First-principles data

| Compound | Space group | System | Functional | Remark | Result | observed |
|---|---|---|---|---|---|---|
| lead nickel molybdenum oxide Pb$_{2}$NiMoO$_{6}$ | Fm-3m | - | LAK | - | magnetic moment 0.20 μB per atom | - |
| SnSi$_{4}$C$_{2}$Ge$_{3}$ | Cm | +2% uniaxial strain along [001] | optB88-vdW | - | theoretical band gap 0.00 eV | - |
| VHfS$_{2}$Se$_{2}$ | - | 2D slab, +1.5% biaxial strain in its plane | DFT (LDA) | - | density of states within about 0.2 eV of the Fermi level 0.607 states/eV per atom; spin polarisation near the Fermi level 86.22 %; largest spin moment on one atom 1.050 μB | - |
| nickel osmium chloride NiOsCl$_{6}$ | C2 | - | PBE+D3(BJ) | - | magnetic moment 0.00 μB per atom | - |
| gold nickel palladium antimonide Au$_{4}$Ni$_{2}$Pd$_{3}$Sb$_{3}$ | P3m1 | - | MACE-MPA-0 (machine-learned potential) | without LO-TO splitting | highest zone-center phonon 268 cm⁻¹ | - |
| InGa$_{5}$PAs$_{5}$ | Cm | -1.5% biaxial strain in the (010) plane | HSE06@PBE | - | theoretical band gap 0.95 eV | - |
| 3C-silicon carbide | F-43m | - | DFT (PBEsol) | - | energy relative to the R3m structure 1.02 meV/atom | - |
| rutile tin dioxide | P4$_{2}$/mnm | - | DFT (r2SCAN) | - | shear modulus (Hill average) 100.5 GPa; Young's modulus (Hill average) 260.1 GPa; elastic constant C11 262.5 GPa; elastic constant C12 176.0 GPa; elastic constant C13 152.3 GPa | shear modulus 101.67 GPa (rutile, 298 K, Hill average from single-crystal constants, ultrasonic pulse), Young's modulus 236 GPa (298 K), C11 261.7 GPa (single crystal), C12 177.2 GPa (single crystal), C13 155.5 GPa (cassiterite (rutile structure), 298 K) |
| tungsten molybdenum sulfide WMoS$_{4}$ | P-6m2 | - | PET-OMAD-S+D3(BJ) (machine-learned potential) | - | lowest optical phonon at the zone centre (negative if imaginary) 37.34 cm⁻¹ | - |
| Mg2Zn3O5 | Imm2 | -1.5% biaxial strain in the (001) plane | DFT (PBEsol) | doubtful | hole mass (harmonic mean over directions) 0.769 m_e | - |
| Pb$_{3}$Si$_{3}$N$_{8}$ | R3 | - | DFT (PBEsol) | doubtful: the gap is so narrow that the bands may be inverted | electron effective mass 0.13 electron masses | - |
| chromium diselenide | P-3m1 | - | r2SCAN+rVV10 | - | density of states within about 0.2 eV of the Fermi level 0.486 states/eV per atom; mean Fermi velocity 4.726 10⁵ m/s; spin polarisation near the Fermi level 52.19 %; largest spin moment on one atom 2.861 μB | - |